formula; symmetry; system; method; remark; result; lab value
PbFeO4B; Pnma, #62; -; optB86b-vdW; -; Fe spin magnetic moment ms 3.42 μB; -
Fe2CoGa; F-43m; -; r²SCAN0; -; "Fe spin magnetic moment ms 3.37 μB; Co spin magnetic moment ms 1.98 μB"; -
FeKO2; Pbca, #61; -; r²SCAN0; -; Fe spin magnetic moment ms 3.82 μB; ordered moment 3.91 μB (for Fe)
rutile FeF2; P42/mnm; -; PBE+U; -; Fe spin magnetic moment ms 3.43 μB; ordered moment 3.93 μB (rutile, single crystal, for Fe, high-energy nonresonant magnetic x-ray diffraction)
FeGeO6H6; P1, #1; -; B3LYP; -; Fe spin magnetic moment ms 3.51 μB; -
marcasite FeTe2; Pnnm; -; optB86b-vdW; -; Fe spin magnetic moment ms 0.00 μB; -
gamma′-Fe4N; Pm-3m; -; HSE06+D3; -; Fe spin magnetic moment ms 3.23 μB; ordered moment 2.01 μB (γ' antiperovskite, for Fe, face-centre site Fe II)
Mo2FeRbO8; P-3m1, #164; -; PBE0; -; Fe spin magnetic moment ms 4.09 μB; Mo2FeRbO8 (P-3): ordered moment 3.9 μB (for Fe)
inverse spinel Fe2MgO4; Imma, #74; -; HSEsol; -; Fe spin magnetic moment ms 3.95 μB; Fe2MgO4 (spinel, Fd-3m): ordered moment 3.89 μB (for Fe, Fe3+ on tetrahedral A site, 14 mol% Mg on A sites, neutron diffraction)
YIG (Fe5Y3O12); -; -; LAK; -; Fe spin magnetic moment ms 3.94 μB; ordered moment 3.75 μB (garnet, for Fe, octahedral (a) site, polarized neutron diffraction)
almandine (Al2Fe3Si3O12); -; -; revPBE; -; Fe spin magnetic moment ms 3.48 μB; -
D03 GaFe3; -; -; DFT-r2SCAN; -; Fe spin magnetic moment ms 2.71 μB; ordered moment 2.18 μB (for Fe, 298 K, site D)
Fe4PrP12; Im-3, #204; -; LAK; 4f moments left out; Fe spin magnetic moment ms 0.18 μB; -
bcc Fe; Im-3m; -; DFT-PBE; -; Fe spin magnetic moment ms 2.22 μB; ordered moment 2.2 μB (for Fe, polarized neutron diffraction)
spinel CdFe2O4; Fd-3m; on the r2SCAN+U structure; r²SCAN with its own U and V; -; Fe spin magnetic moment ms 4.06 μB; -
terbium iron garnet (Fe5Tb3O12); -; -; revPBE; 4f moments left out; Fe spin magnetic moment ms 3.61 μB; -
kagome Sn2Fe3; -; -; DFT-HSE06; -; Fe spin magnetic moment ms 3.04 μB; ordered moment 2.1 μB (single crystal, for Fe, 5 K, saturation magnetization per Fe)
Fe2SrAs2; I4/mmm, #139; -; DFT-HSE06; -; Fe spin magnetic moment ms 3.24 μB; ordered moment 0.94 μB (for Fe)
CaFe4Sb12; Im-3; -; DFT (LDA); -; Fe spin magnetic moment ms 0.45 μB; -
orthorhombic FeHoO3; -; -; DFT-HSE06; 4f moments left out; Fe spin magnetic moment ms 3.98 μB; ordered moment 4.6 μB (for Fe, 43 K)
L12 Pd3Fe; Pm-3m, #221; -; revTPSS; -; "Fe spin magnetic moment ms 3.37 μB; Pd spin magnetic moment ms 0.36 μB"; ordered moment 2.73 μB (ordered AuCu3 type, for Fe), ordered moment 0.34 μB (Cu3Au type, for Pd)
FeLiPO4; Pnma, #62; -; r²SCAN+D3; D3 may have made this false; Fe spin magnetic moment ms 3.39 μB; ordered moment 4.09 μB (for Fe)
chalcopyrite FeAgSe2; I-42d, #122; -; r²SCANh; -; Fe spin magnetic moment ms 3.64 μB; -
Fe2GeO4; Fd-3m; -; revPBE+D3; D3 may have made this false; Fe spin magnetic moment ms 3.41 μB; ordered moment 4.05 μB (for Fe, 1.8 K, neutron powder diffraction)
Pb4FeSb6S14; P21/c; -; DFT-PBE; -; Fe spin magnetic moment ms 3.12 μB; -
Fe4Bi2O9; Pbam, #55; -; DFT-HSE06; -; "Fe spin magnetic moment ms 3.99 μB; O spin magnetic moment ms 0.18 μB"; ordered moment 3.73 μB (single crystal, for Fe, 15 K, single-crystal neutron diffraction)
thiospinel Cr2FeS4; -; -; rev-vdW-DF2; -; "Fe spin magnetic moment ms 2.84 μB; Cr spin magnetic moment ms 2.51 μB"; ordered moment 4.2 μB (for Fe, at 4.2 K, by neutron diffraction, on a powder), ordered moment 2.9 μB (for Cr, 4.2 K, neutron powder diffraction)
monoclinic Al13Fe4; -; -; RPBE; -; Fe spin magnetic moment ms 0.00 μB; -
magnetoplumbite-type Fe12SrO19; -; -; HSEsol; -; "Fe spin magnetic moment ms 3.97 μB; O spin magnetic moment ms 0.39 μB"; -
ferrosilite (FeSiO3); Pbca, #61; -; rev-vdW-DF2; it relaxed far from the starting structure; Fe spin magnetic moment ms 3.37 μB; -
orthorhombic perovskite FeTmO3; -; -; HSE06+D3; 4f moments left out; Fe spin magnetic moment ms 3.96 μB; -
FeOCl; Pmmn, #59; -; PBE+D3; D3 may have made this false; Fe spin magnetic moment ms 3.38 μB; -